Computed values

Sr4CoO6 [R-3c]
functional: HSE06 hybrid DFT
calculated E_gap: 2.8 eV

Fr2NbI2Br4 [I4/mmm]
functional: HSE06 hybrid DFT
calculated E_gap: 1.1 eV

Cu3PSe4 [I-42m]
functional: HSE06 hybrid DFT
calculated E_gap: 0.9 eV
experiment: Cu3PSe4 (Pmn21): band gap 1.35 eV (optical band gap)

Sn(SH)I [C2/m]
functional: HSE06 hybrid DFT
calculated E_gap: 2.1 eV

TaMnFeSn [F-43m]
functional: HSE06 hybrid DFT
calculated E_gap: 0.0 eV

K3HgO [P21/m]
functional: HSE06 hybrid DFT
calculated E_gap: 0.0 eV

GaSiAsTe [P3m1]
functional: r2SCAN+rVV10
calculated E_gap: 0.5 eV

C24H30N6O6S4 [P-1]
functional: HSE06 hybrid DFT
calculated E_gap: 3.6 eV

CaMg30CoO32 [P4/mmm]
functional: r2SCAN+U
calculated E_gap: 3.6 eV

La2NiIrGe4 [Amm2]
functional: r2SCAN meta-GGA
calculated E_gap: 0.0 eV

CuSeF [P2/m]
functional: HSE06 hybrid DFT
calculated E_gap: 0.0 eV

Ba4TiIr2O10 [Cmc21]
functional: HSE06 hybrid DFT
calculated E_gap: 1.6 eV

V3OF5 [C2/m]
functional: HSE06 hybrid DFT
calculated E_gap: 0.5 eV

CsCuF6 [R-3m]
functional: HSE06 hybrid DFT
calculated E_gap: 2.7 eV

Ag2MgO4 [I41/a]
functional: HSE06 hybrid DFT
calculated E_gap: 2.4 eV

RaCo(SO4)2 [P-1]
functional: HSE06 hybrid DFT
calculated E_gap: 5.0 eV

KIO4 [I41/a]
functional: HSE06 hybrid DFT
calculated E_gap: 4.4 eV

Gd2AsCl2 [P-3m1]
functional: HSE06 hybrid DFT
calculated E_gap: 0.0 eV

FeScF6 [R-3]
functional: GW (G₀W₀@r2SCAN)
calculated E_gap: 6.6 eV

Au5Zn2In [Cmmm]
functional: HSE06 hybrid DFT
calculated E_gap: 0.0 eV

PtBi2 [Pnnm]
functional: r2SCAN+rVV10
calculated E_gap: 0.0 eV
experiment: PtBi2 (β, Pa-3): band gap 0 eV (a metal, no gap)

Sr2MnWO6 [C2/m]
functional: r2SCAN+U
calculated E_gap: 2.2 eV

Ti2IrZn2 [Cmmm]
functional: r2SCAN meta-GGA
calculated E_gap: 0.0 eV

SbOF3 [P-1]
functional: HSE06 hybrid DFT
calculated E_gap: 4.9 eV

SnGeS4 [C2/m]
functional: HSE06 hybrid DFT
calculated E_gap: 1.8 eV

Ba2MgV2Si4O14 [P1]
functional: HSE06 hybrid DFT
calculated E_gap: 2.5 eV

CsCr(SeO4)2 [P-3]
functional: HSE06 hybrid DFT
calculated E_gap: 4.8 eV

KBa3US6 [R-3c]
functional: HSE06 hybrid DFT
calculated E_gap: 2.7 eV

K3TiF8 [Cmcm]
functional: r2SCAN meta-GGA
calculated E_gap: 2.4 eV

K2Ce2MgSe6 [C2/m]
functional: HSE06 hybrid DFT
calculated E_gap: 2.0 eV

RbTl2TmCl6 [R-3]
functional: HSE06 hybrid DFT
remark: 4f levels left out
calculated E_gap: 5.1 eV

CsCuAs [C2/m]
functional: HSE06 hybrid DFT
calculated E_gap: 0.0 eV